At the PBEsol level, Zr4CN3 (space group C2/m) shows an average volume per atom of 12 Å³/atom.
At the PBE level, InGaAlAs3 (space group Cm) shows an average volume per atom of 25 Å³/atom.
Measurements on PdSi (Pnma) find a volume of 14.65 Å³/atom (diffraction). According to PET-OMAD-S (machine-learned potential), MnP-type palladium monosilicide has an average volume per atom of 15 Å³/atom.
In experiments on GeS (Pnma), the volume is 20.48 Å³/atom (diffraction). According to LDA, orthorhombic germanium monosulfide has an average volume per atom of 19 Å³/atom.
Experimentally, BaFCl (P4/nmm) has a volume of 23.56 Å³/atom (diffraction). At the PBE level, matlockite-type BaFCl (space group P4/nmm) shows an average volume per atom of 24 Å³/atom.
At the PBEsol level, CoNiAl₂ (space group P2₁) shows an average volume per atom of 12 Å³/atom.
At the MACE-MPA-0 (machine-learned potential) level, Cr₃CuN (space group Pm3̄m) shows an average volume per atom of 11 Å³/atom.
At the PBE level, Co₄SiGe₃ (space group R3) shows an average volume per atom of 12 Å³/atom.
According to r²SCAN, RbTlCl3 (space group Fm-3m) has an average volume per atom of 34 Å³/atom.
As measured, Pt3Zn (Pm-3m) has a volume of 14.75 Å³/atom (diffraction). According to PET-OMat-S (machine-learned potential), L12 Pt₃Zn has an average volume per atom of 15 Å³/atom.
According to PBEsol, defect chalcopyrite CdAl₂Te₄ (space group I4̄) has an average volume per atom of 32 Å³/atom.
At the MACE-MPA-0 (machine-learned potential) level, InAlO₃ (space group C2/m) shows an average volume per atom of 11 Å³/atom.
According to PET-MAD-S 1.6 (machine-learned potential), LaPd2Ge2 (space group I4/mmm) has an average volume per atom of 19 Å³/atom.
At the r2SCAN+D4 level, BiSbP₂O₈ (space group Pm) shows an average volume per atom of 13 Å³/atom.
According to PET-OMAD-S (machine-learned potential), RuCu (space group R3̄m) has an average volume per atom of 13 Å³/atom.
In experiments on FeSe (P4/nmm), the volume is 19.66 Å³/atom (295 K, diffraction). According to rev-vdW-DF2, iron selenide (space group P4/nmm) (remark: doubtful) has an average volume per atom of 18 Å³/atom.